DFT results

We ran PBE on Fe1 Ni1 Pd1 Pt1 in Pmmm, No. 47 (+2% isotropic strain within the (001) plane) and found that its calculated VBM–CBM gap is 0.00 eV. We ran PBE on WMoSSe3 in P3m1 and found that its calculated VBM–CBM gap is 0.79 eV. When Nb1 O10 Ta3 in Amm2, No. 38 is calculated with PBEsol0, the calculated VBM–CBM gap is 4.75 eV. When berndtite (SnS₂) in P3̄m1, No. 164 is calculated with LDA (VWN), the calculated VBM–CBM gap is 1.03 eV. In the lab, it shows a band gap of 2.28 eV (single crystal, p-type, halogen-free vapor transport, 5% excess sulfur). When Cl6 Cs1 Pb2 Rb1 in P4/mmm, No. 123 is calculated with PBE, the calculated VBM–CBM gap is 1.86 eV. We ran WC on Li2AuGe in F-43m and found that its calculated VBM–CBM gap is 0.00 eV. We ran HSE06@PBE on Li2 Nb1 O6 Ta1 in R3̄, No. 148 (+1% isotropic strain within the (0001) plane) and found that its calculated VBM–CBM gap is 4.79 eV. When Hf1 O4 Zr1 in R3̄m, No. 166 is calculated with LDA (VWN), the calculated VBM–CBM gap is 3.32 eV. We ran PBEsol on As2 Se3 V3 in P6̄2m, No. 189 and found that its calculated VBM–CBM gap is 0.00 eV. We ran HSE06@PBE on As3 N1 Si3 in P6₃/m, No. 176 (+1.5% isotropic strain within the (0001) plane) and found that its calculated VBM–CBM gap is 0.79 eV. When Co1 Ni3 Si6 Ti2 in Amm2, No. 38 (+2% [001] uniaxial strain) is calculated with PBE, the calculated VBM–CBM gap is 0.00 eV. We ran PBEsol on ZrNbO4 in P4/mmm (+1.6% uniaxial strain along [001]) and found that its calculated VBM–CBM gap is 0.00 eV. We ran PBEsol on Li1 Nb1 O4 Zn1 in P4₁22, No. 91 (+1.6% [001] uniaxial strain) and found that its calculated VBM–CBM gap is 2.90 eV. We ran LDA on C4 Ge1 Si5 in I4̄m2, No. 119 (+0.5% [001] uniaxial strain) and found that its calculated VBM–CBM gap is 0.00 eV. When cubic LaAlO₃ (+2% isotropic strain within the (111) plane) is calculated with HSE06@PBE, the calculated VBM–CBM gap is 5.04 eV. Measurements on unstrained LaAlO3 (amorphous) find a band gap of 5.6 eV. When Hf2 O8 Si1 Sn1 in I4̄m2, No. 119 ((001) plane strained biaxially by +3%, remaining dimensions unchanged) is calculated with PBE0, the calculated VBM–CBM gap is 5.86 eV. When a 2D form of Se1 Te1 Zr1 (lattice fixed to that of MoSeTe) is calculated with PBE, the calculated VBM–CBM gap is 0.00 eV. When Pb1 S1 Se1 Zn1 in Pmm2, No. 25 is calculated with PBE0@PBE, the calculated VBM–CBM gap is 1.75 eV. We ran PBE on low quartz (SiO₂) (+1.5% isotropic strain within the (112̄0) plane) and found that its calculated VBM–CBM gap is 5.83 eV. In the lab, unstrained SiO2 (quartz, P3121) shows a band gap of 9.0 eV (approximate). When Al2Ga2NP3 in R3m (at 1.5 GPa) is calculated with PBEsol, the calculated VBM–CBM gap is 0.00 eV. We ran r²SCAN+rVV10 on Ge1 Si1 in R3m, No. 160 (+2.4% isotropic strain within the (0001) plane) and found that its calculated VBM–CBM gap is 0.26 eV. When Si0.5Ge0.5 (alloy, amorphous) is measured, the optical gap is 1.45 eV (film, hydrogenated a-Si,Ge:H, about 50 at.% Ge, glow discharge, Tauc plot). We ran rev-vdW-DF2 on Mo2 Se3 Te5 W2 in P3m1, No. 156 (+1.12% [11̄00]/[0001] shear strain) and found that its calculated VBM–CBM gap is 0.55 eV. When tetragonal BaTiO₃ (+3.6% [110]/[001] shear strain) is calculated with PBE0 (remark: doubtful: the cells may differ in a second way, such as a distortion that only some of them made, so their differences needn't come from the stated change), the calculated VBM–CBM gap is 4.31 eV. In the lab, unstrained BaTiO3 (perovskite, P4mm) shows a band gap of 3.3 eV (approximate). When As1 Ca1 In1 in P6̄2m, No. 189 is calculated with PBE, the calculated VBM–CBM gap is 0.00 eV. When In2Ga3As5 in R3m (+3% biaxial strain in the (0001) plane) is calculated with PBEsol (remark: doubtful: the gap is so narrow that the bands may be crossed or inverted), the calculated VBM–CBM gap is 0.05 eV. Experiment gives Ga0.6In0.4As (alloy, F-43m) a band gap of 0.9 eV (polycrystal, direct, n-type, extrapolated to 0 K, optical absorption). When Mg1 O6 Si2 Zn1 in R3, No. 146 (pressurized to 6 GPa) is calculated with PBEsol, the calculated VBM–CBM gap is 4.81 eV. When W2SeTe3 in P3m1 (-1.6% biaxial strain in the (0001) plane) is calculated with HSE06@PBE, the calculated VBM–CBM gap is 1.14 eV. When Mo1 O6 Sr2 Zn1 in Fm3̄m, No. 225 (+0.75% isotropic strain within the (110) plane) is calculated with PBE0@PBE, the calculated VBM–CBM gap is 4.73 eV. In experiments on unstrained Mo1 O6 Sr2 Zn1 (I4/m), the band gap is 2.7 eV (powder, diffuse reflectance). We ran HSE06 on Al1 Cu2 In1 O4 in P2/m, No. 10 and found that its calculated VBM–CBM gap is 2.35 eV. When Pb4SeTe3 in R-3m is calculated with HSE06, the calculated VBM–CBM gap is 1.14 eV. When Mo1 S3 Te1 W1 in P3m1, No. 156 (+2.25% [11̄00]/[0001] shear strain) is calculated with PBE0@PBE, the calculated VBM–CBM gap is 1.56 eV. We ran r²SCAN on Ag4 As1 Sb1 in P4mm, No. 99 (+1.5% [100] uniaxial strain) and found that its calculated VBM–CBM gap is 0.00 eV.